Compound; Space group; Case; Functional; Remark; Result; experiment
Zr5Ga2Sb; Fmmm; neutral Ga interstitial, 32-atom cell, from the pure elements; DFT (r2SCAN); -; formation energy 1.23 eV; -
A15 V3Ge; Pm-3n; Cr substituting for Ge, 25% Cr; DFT (r2SCAN); -; "lattice constant a 4.718 Å; mean distance from the doped site to its 12 nearest neighbours 2.617 Å; change in volume per atom -1.117 %"; -
TiW2Al5; P4/mmm; neutral Ti vacancy, 32-atom cell; N12; -; density of states within about 0.4 eV of the Fermi level 0.549 states/eV per atom; -
(110) NiIr3 surface; Pmmm; 8.7 Å film; DFT (r2SCAN); -; surface energy 2.40 J/m²; -
(110) B4CO4 surface; I-4; 4.0 Å film; DFT (PBEsol); -; surface energy 0.64 J/m²; -
MoZrN2; P-6m2; P incorporated on the N sublattice (P_N) (next to 3 Mo and 2 Zr), 1 in 16; DFT (r2SCAN); -; density of states within about 0.4 eV of the Fermi level 0.415 states/eV per atom; -
CuSrGe; P-6m2; -; r2SCAN+D3(BJ)+SOC; -; "density of states within about 0.2 eV of the Fermi level 0.564 states/eV per atom; mean Fermi velocity 5.115 10⁵ m/s"; -
(110) Cr5V4 surface; I4/mmm; 6.1 Å film; DFT (r2SCAN); -; density of states within about 0.2 eV of the Fermi level 1.170 states/eV per atom; -
Ti2TaSn; P4/mmm; -; DFT (PBEsol); -; formation energy -0.31 eV per atom; -
MgTi3N; R-3m; Zr substituting for Ti, 1 in 21; SG4; doubtful: it includes the strain energy of another functional's geometry; substitution energy 0.16 eV; -
(110) Pd5Sc4Ca surface; P4/mmm; 9.4 Å film; HSE12s; doubtful: it includes the strain energy of another functional's geometry; surface energy 1.14 J/m²; -
Nb3Au2; I4/mmm; -; PET-OMAD-S (machine-learned potential); -; volume 17.2 Å³ per atom; volume 17.34 Å³/atom (diffraction)